PET-OMat-S (machine-learned potential) gives Fe3Co2PtNi6 (space group Pm) a formation energy from the elements of -0.06 eV per atom.
MACE-MPA-0 (machine-learned potential) predicts that Au2Co2TeO6 (space group C2/m) has a lowest zone-center optical phonon frequency (negative if imaginary) of 65.60 1/cm.
r²SCAN gives InGaB2N4 (space group P1) (remark: doubtful: the result may have an error that comes from the set-up or the analysis) an average first-shell bond length around the N site of 1.770 Å.
rMS-RPBEl predicts that Mg2SiO4 (space group P-3m1) ((0001) plane strained biaxially by -1.6%) has a volume per atom of 10.6 Å^3/atom. When unstrained Mg2SiO4 (Pnma) is measured, the volume is 10.34 Å³/atom (296 K, diffraction).
r²SCAN+rVV10 predicts that ReCl6 (space group P-31m) ((0001) plane strained biaxially by -1%) has a magnetic moment of 0.14 μ_B/atom.
r²SCAN predicts that skutterudite LaOs4As12 has a volume per atom of 18.6 Å^3/atom.
CHGNet 0.3.0 (machine-learned potential) gives Pb2CrWO6 (space group Fm-3m) a volume per atom of 13.0 Å^3/atom.
r²SCAN predicts that BeCd5O6 (space group P3m1) has a formation energy from the elements of -1.30 eV per atom.
rev-vdW-DF2 predicts that TlInCl6 (space group C2) ((001) in-plane biaxial strain of -3.6%, no out-of-plane cell relaxation) has a theoretical minimum direct energy gap of 2.362 eV.
MACE-MPA-0 (machine-learned potential) gives Mn2Al2Si (space group P-3m1) (remark: without LO-TO splitting) an ω_max(Γ) of 334 1/cm.
LDA gives Ag2CoGeSe4 (space group Pmn2_1) (spin-parallel state) (remark: doubtful: this method may have relaxed the cell to another structure than the given one) an average DOS within approximately ±0.4 eV of the Fermi level of 0.605 states/eV per atom, a spin polarization near E_F of -28.57 % and a largest local magnetic moment (spin contribution) of 1.523 μ_B.
MACE-MPA-0 (machine-learned potential) gives PbCuSbTe3 (space group P2_1/m) (remark: without LO-TO splitting) an ω_max(Γ) of 208 1/cm.
PBEsol gives Li3NbS2Se2 (space group Cmm2) a theoretical band gap E_g of 2.45 eV.
r²SCAN predicts that SrCu2O3 (space group Cmmm) has a volume per atom of 13.2 Å^3/atom.
PBEsol gives Mg2Ir3Ga (space group R-3m) a lowest zone-center optical phonon frequency (negative if imaginary) of -30.85 1/cm.
BEEF-vdW predicts that CdI2-type HfS2 has a bulk modulus of 29 GPa. Measurements on HfS2 (P-3m1) find a bulk modulus of 31.9 GPa.
r²SCAN+rVV10 predicts that Cr4AgZnTe8 (space group F-43m) has a volume per atom of 26.3 Å^3/atom.
LDA predicts that YCrPt6 (space group P4/mmm) has a lowest zone-center optical phonon frequency (negative if imaginary) of 85.03 1/cm.
DD-RSH-CAM predicts that LiAgMoO4 (space group I-4) has a theoretical band gap E_g of 6.09 eV.
PET-OMAD-S (machine-learned potential) gives TaMo2Si2C5 (space group P3m1) a formation energy from the elements of 0.17 eV per atom.
vdW-DF gives LTO La2CuO4 (+1.5% uniaxial deformation along [010]) an average DOS within approximately ±0.4 eV of the Fermi level of 0.147 states/eV per atom.
HSE06 predicts that Cu2B2S3Se (space group Pc) (+3% uniaxial deformation along [100]) has an onset energy of strong light absorption (abs. coeff. 10/μm) of 3.691 eV, a reflectance R at λ = 589 nm of 23.42 %, a 589 nm refractive index of 2.876, an extinction coefficient at 589 nm of 0.000, a 193 nm refractive index of 2.064 and an extinction coefficient at 193 nm of 1.472.
PBEsol predicts that LuScO3 (space group R3c) has a volume per atom of 12.4 Å^3/atom.
r²SCAN predicts that AgNa2VSe4 (space group I-42m) has an electron effective mass of 1.43 m₀.